When Sn2CuAu (P-3m1) (uniaxially strained by -3.6% along [0001], zero transverse strain) is calculated with RPBE, the calculated E_gap is 0.00 eV.
When WTiO5 (Pm) ((001) biaxial strain, ε = +1%) is calculated with optB88-vdW, the direction-averaged hole mass m_h (harmonic mean) is 1.928 m_e.
When Cd3ZnSSe3 (Pm) is calculated with PET-OMat-S (machine-learned potential), the volume is 27.3 Å³ per atom.
We ran PBE on HfSnGe2O8 (Cm) and found that its crystallographic density D_x is 6.295 g/cm3, its average nearest-neighbor distance is 1.937 Å, its lattice parameter along the a axis is 10.73 Å, its length of lattice vector b is 3.896 Å, its cell parameter along the c axis is 7.711 Å and its lattice parameter β (conventional cell) is 111.0 degrees.
When SnSiO4 (P21/c) (pressure: 2 GPa) is calculated with PBEsol, the softest optical mode frequency at q = 0 (negative if unstable) is 137.7 cm-1, the mean high-frequency relative permittivity is 4.042 and the polarization-averaged long-wavelength refractive index is 2.010.
When B2 PtTi is calculated with MEAM (force field), the volume is 16.1 Å³ per atom. Experimentally, PtTi (Pm-3m) has a volume of 16.26 Å³/atom (diffraction).
We ran PBEsol on GeSi3C3Sn (R3m) and found that its average DOS within approximately ±0.2 eV of the Fermi level is 0.139 states/eV per atom.
When LaRu3Si2 (P6/mmm) (+2% biaxial strain in the (10-10) plane) is calculated with PBE+SOC, the average DOS within approximately ±0.2 eV of the Fermi level is 0.988 states/eV per atom.